First-principles data

Calculations on Cu2ThTi2O7 (space group Pnnm, no. 58) with HSE06 yield a theoretical direct band gap of 2.01 eV, a theoretical band gap with SOC of 2.00 eV, a density of 6.29 g/cc and an energy above the lowest-energy combination of other phases of 46 meV/atom.

With HSE06, we obtain for MgInAlTe4 (space group I-4, no. 82) a theoretical direct band gap of 2.38 eV and a theoretical band gap with SOC of 1.90 eV.

With HSE06, we obtain for RbCu2Ga3O6 (space group R-3m, no. 166) a theoretical direct band gap of 3.36 eV.

Calculations on BaLaRhTiO6 (space group P21/m, no. 11) with HSE06 yield a theoretical direct band gap of 2.94 eV and a theoretical band gap with SOC of 2.90 eV.

Calculations on KYH4 (space group R-3m, no. 166) with HSE06 yield a theoretical direct band gap of 2.50 eV and a theoretical band gap with SOC of 1.26 eV.

In experiments on PbS (rocksalt, Fm-3m), the smallest direct gap is 0.41 eV (300 K, direct). With HSE06, we obtain for lead monosulfide (space group C2/c, no. 15) a theoretical direct band gap of 1.79 eV.

Calculations on KNa3Pd4P8 (space group P-1) with r2SCAN yield a theoretical direct band gap of 0.95 eV.

Calculations on Mg3Se2S (space group Cmc21, no. 36) with r2SCAN+rVV10 yield a theoretical direct band gap of 3.53 eV.

With HSE06, we obtain for YCuZr2O6 (space group R-3m, no. 166) a theoretical direct band gap of 4.29 eV and a theoretical band gap with SOC of 4.19 eV.

In experiments on Ba2BiTaO6 (R-3), the band gap is 3.2 eV (film, 40 nm, optical absorption). With HSE06, we obtain for Ba2BiTaO6 (space group R-3) a theoretical direct band gap of 3.64 eV, a theoretical band gap with SOC of 2.98 eV and a density of 8.05 g/cc.

Calculations on CsSnTe2 (space group P-1) with HSE06 yield a theoretical direct band gap of 1.69 eV.

With HSE06, we obtain for GeH2TeO6 (space group P1) a theoretical direct band gap of 4.20 eV.

Calculations on Mg3Si4O10Cl2 (space group C2/m, no. 12) with r2SCAN+U+rVV10 yield a theoretical direct band gap of 6.52 eV.

Calculations on Mg4VO5 (space group I4/m, no. 87) with r2SCAN+U yield a theoretical direct band gap of 2.55 eV.

Measurements on ZnO (P63mc) find a density of 5.6 g/cm³ (pigment). Measurements on ZnO (wurtzite, P63mc) find a band gap of 3.2 eV. With HSE06, we obtain for sodalite-type zinc monoxide a theoretical direct band gap of 2.68 eV and a density of 4.62 g/cc.

Calculations on Ga(NH2)F2 (space group P212121, no. 19) with HSE06 yield a theoretical direct band gap of 5.84 eV.

As measured, Sc2Se3 (Fddd) has a band gap of 2.13 eV. Calculations on Sc2Se3 (space group Fddd) with r2SCAN+rVV10 yield a theoretical direct band gap of 0.91 eV.

With HSE06, we obtain for Ag2ZnBe3Al2Te8 (space group P1, no. 1) a theoretical direct band gap of 2.36 eV.

With HSE06, we obtain for Mg2GaSbO6 (space group R3) a theoretical direct band gap of 5.31 eV and a theoretical band gap with SOC of 5.11 eV.

Experiment gives BaMoO4 (I41/a) a band gap of 4.43 eV (Urbach fit of absorption edge). With HSE06, we obtain for scheelite-type barium molybdate(VI) a theoretical direct band gap of 5.58 eV and a theoretical band gap with SOC of 5.57 eV.

With HSE06, we obtain for Mg2SeS (space group P-6m2) a theoretical direct band gap of 3.71 eV and a theoretical band gap with SOC of 3.47 eV.

With HSE06, we obtain for LiBiO2(OH)2 (space group P1) a theoretical direct band gap of 2.94 eV.

With HSE06, we obtain for beryllium silicon nitride (space group Pmc21, no. 26) a theoretical direct band gap of 6.99 eV.

Calculations on ZnBe2S3 (space group Cmc21, no. 36) with HSE06 yield a theoretical direct band gap of 4.93 eV.

As measured, CuAlTe2 (I-42d) has a band gap of 2.06 eV. With HSE06, we obtain for copper aluminium ditelluride (space group Pna21, no. 33) a theoretical direct band gap of 2.27 eV.

With HSE06, we obtain for Mg4N2S (space group Fd-3m, no. 227) a theoretical direct band gap of 3.33 eV.

In the lab, TaON (P21/c) shows a smallest direct gap of 2.67 eV (powder, optical). Calculations on beta-tantalum oxide nitride with HSE06 yield a theoretical direct band gap of 3.37 eV.

Calculations on Ga2Al2Ge4TeSe3 (space group P2/m, no. 10) with HSE06 yield a theoretical direct band gap of 1.30 eV and a theoretical band gap with SOC of 1.21 eV.

Experimentally, FeSbO4 (rutile, P42/mnm) has a density of 6 g/cm³ (powder). With HSE06, we obtain for ferric antimonate (space group P-421m, no. 113) a theoretical direct band gap of 3.53 eV, a density of 6.08 g/cc and an energy above the lowest-energy combination of other phases of -73 meV/atom.

Calculations on bismuth scandium oxide (space group Pnma, no. 62) with HSE06 yield a theoretical direct band gap of 3.45 eV.

With HSE06, we obtain for ErAgSe2 (space group P212121, no. 19) (remark: 4f levels left out) a theoretical direct band gap of 2.03 eV and a theoretical band gap with SOC of 2.01 eV.

Calculations on SrB2O3F2 (space group P31m) with HSE06 yield a theoretical direct band gap of 9.28 eV and a theoretical band gap with SOC of 9.16 eV.